GGA-PBEsol run on α-cristobalite-like carbon dioxide finished: bulk modulus B = 137 GPa [observed: CO2 (Pa-3): bulk modulus 6.35 GPa (150 K, adiabatic)]
GGA-PBE run on bcc iron finished: bulk modulus B = 187 GPa [observed: bulk modulus 160 GPa (approximate value)]
MEAM (force field) run on manganese (space group Im-3m) finished: bulk modulus B = 136 GPa [observed: Mn (α, I-43m): bulk modulus 120 GPa]
r2SCAN meta-GGA run on zinc-blende indium phosphide (space group F-43m) finished: bulk modulus B = 69 GPa [observed: bulk modulus 71 GPa (from measured elastic constants)]
GGA-PBE run on GaAl2AsSb2 (space group Pm) finished: bulk modulus B = 52 GPa
PET-OMat-S (machine-learned potential) run on Sc2AlN3 (space group P-3m1) finished: bulk modulus B = 208 GPa
PET-MAD-S 1.6 (machine-learned potential) run on Sc6GaC2Bi (space group P4/mmm) finished: bulk modulus B = 97 GPa
MACE-MPA-0 (machine-learned potential) run on cubic barium fluoride (space group Fm-3m) finished: bulk modulus B = 56 GPa [observed: bulk modulus 58.12 GPa (298 K, ultrasonic pulse superposition)]
GGA-PBEsol run on Al4SbAs3 (space group Pmm2) finished: bulk modulus B = 66 GPa
GGA-PBEsol run on L12 Pt3Cd finished: bulk modulus B = 225 GPa
AM05 run on HfAu (space group Pm-3m) finished: bulk modulus B = 166 GPa
MACE-MPA-0 (machine-learned potential) run on CuInSn2 (space group P-6m2) finished: bulk modulus B = 48 GPa
GGA-PBE run on rock-salt ZrN (space group Fm-3m) finished: bulk modulus B = 250 GPa [observed: bulk modulus 216 GPa (single crystal, from measured single-crystal elastic constants)]
GGA-PBE run on α-Sn (space group Fd-3m), at 3 GPa finished: bulk modulus B = 50 GPa [observed: Sn (Fd-3m) at ambient pressure: bulk modulus 42.5 GPa (semiconducting form)]
GGA-PBE run on WC-type molybdenum phosphide finished: bulk modulus B = 218 GPa [observed: bulk modulus 213 GPa (WC-type hexagonal, powder, 300 K, high-pressure synchrotron XRD)]
GGA-PBE run on tungsten (space group Im-3m) finished: bulk modulus B = 305 GPa [observed: bulk modulus 311.2 GPa (295 K, adiabatic)]